Calculated properties

crystal, symmetry, system, observed, theory, remark, result
HfPd6Cd, P4/mmm, -, -, DFT-HSE06, -, lowest optical phonon at the zone centre (negative if imaginary) 86.08 cm⁻¹
AlInSSe2, "Cc, #9", -, -, DFT-r2SCAN, -, static dielectric constant 10
eta-AuSn4, Ccce, "+3% uniaxial strain along [100], other dimensions held", -, DFT-PBEsol, doubtful, energy relative to the unstrained cell 6.219 meV/atom
Al8BaLa3, "P3m1, #156", -, -, DFT-PBEsol, -, volume 23 Å³ per atom
Ba2TiSnO6, C2/m, on the lattice of Ba2PbSnO6, -, HSE06+BSE, "doubtful: the k-points may have missed a band edge, or a crossing of bands", binding energy of the lowest direct exciton 0.441 eV
chalcopyrite ZnGeSb2, I-42d, -, -, rev-vdW-DF2, -, formation energy 0.0 eV per atom
Mo4Nb3Ru, "P4/mmm, #123", -, -, MACE-MPA-0 (machine-learned potential), -, formation energy 0.0 eV per atom
Sn4Te5Zn, "I4, #79", -, -, DFT-PBEsol, -, density 6.637 g/cm³; mean distance to the nearest neighbour 2.926 Å; lattice constant a 9.707 Å; lattice constant c 6.258 Å; mean distance from the Zn site to its 5 nearest neighbours 2.860 Å
ordered In0.25Al0.75Sb, "P3m1, #156", +1% biaxial strain in the (11-20) plane, -, DFT-HSE06, -, volume 31 Å³ per atom
Mo4Nb3, "R3m, #160", -, -, DFT-r2SCAN, -, volume 17 Å³ per atom
GeIKO6, "P312, #149", -, -, optB86b-vdW, -, formation energy -1.3 eV per atom
CaO3Ti, "Imma, #74", on the lattice of CaSnO3, "unstrained CaO3Ti (orthorhombic perovskite, Pnma): smallest direct gap = 3.5 eV (Gamma-Gamma, approximate)", r²SCAN50+SOC, -, computed smallest direct gap 6.809 eV
Ag2Cl6NaSc, "R3, #146", -, -, AM05, -, volume 23 Å³ per atom
Al3RuSn2Ti3, "P-62m, #189", -, -, DFT-PBEsol, -, bulk modulus 108 GPa
BaF6Pb, "R-3, #148", -, -, DFT-r2SCAN, -, formation energy -3.0 eV per atom
SrCaCu2Si2, P4mm, on the lattice of SrCaIr2Si2, -, HSE12s+SOC, -, density of states within about 0.2 eV of the Fermi level 0.367 states/eV per atom
SrPdSb, P-6m2, -, -, MACE-MPA-0 (machine-learned potential), -, elastic constant C44 26.84 GPa; Poisson's ratio (Hill average) 0.290; longitudinal speed of sound in a polycrystal 3.544 km/s; transverse speed of sound in a polycrystal 1.929 km/s; elastic Debye temperature 212.8 K
ZrTiPd, P4/nmm, -, -, MACE-MPA-0 (machine-learned potential), -, bulk modulus 123 GPa
AgCuGa2Te3S, Cm, "+3% biaxial strain in the (001) plane, other dimensions held", -, DFT-r2SCAN, -, mean distance to the nearest neighbour 2.487 Å; shortest distance from Cu to its first shell of neighbours 2.313 Å; longest distance from Cu to its first shell of neighbours 2.313 Å
Co4N, "Pm-3m, #221", +0.8% biaxial strain in the (001) plane, "Co4N (Pm-3m): ordered moment = 1.48 μB (film, for Co, 300 K, XMCD)", DFT (LDA), -, density of states within about 0.2 eV of the Fermi level 1.447 states/eV per atom; spin polarisation near the Fermi level -75.15 %; largest spin moment on one atom 1.852 μB
AlCuInLiTe4, "I-4, #82", -, -, DFT-r2SCAN, doubtful, mean electron effective mass 0.45 electron masses
HfRu2Sb, P4/mmm, -, -, DFT-r2SCAN, -, resistivity at 300 K 52 μΩ cm
AuZr3, "P4/mmm, #123", -, -, DFT-HSE06, -, density of states within about 0.2 eV of the Fermi level 0.594 states/eV per atom; mean Fermi velocity 3.184 10⁵ m/s
CGeSi6, "P-42m, #111", -, -, DFT-r2SCAN, -, density of states within about 0.2 eV of the Fermi level 0.033 states/eV per atom
AsP2TeY4, "Cmmm, #65", -, -, DFT-r2SCAN, -, volume 25 Å³ per atom
C2NiSc, "Amm2, #38", -, -, DFT-r2SCAN, -, volume 11 Å³ per atom
Ga4As2BiP, I-4, -, -, DFT-HSE06, -, mean electron effective mass 0.04 electron masses
O6SrTa2, "P4/mmm, #123", -, -, DFT-PBEsol, -, shear modulus (Hill average) 97.72 GPa; Young's modulus (Hill average) 254.2 GPa; elastic constant C11 450.6 GPa; elastic constant C12 62.56 GPa; elastic constant C13 111.2 GPa
Cu2MgRh, "I4/mmm, #139", -, -, DFT-PBEsol, -, formation energy -0.1 eV per atom
Ge2Nb2Y, "I4/mmm, #139", on the lattice of YV2Ge2, -, DFT-HSE06, -, lowest optical phonon at the zone centre (negative if imaginary) 167.5 cm⁻¹
SiSe2F5, C2/m, +0.75% shear strain between [100] and [010], -, r²SCAN+D3(BJ), without LO-TO splitting, highest zone-center phonon frequency 829 cm⁻¹
Ca3O6Sc2, "I4/mmm, #139", at 6 GPa, -, r²SCAN+SOC, -, volume 13 Å³ per atom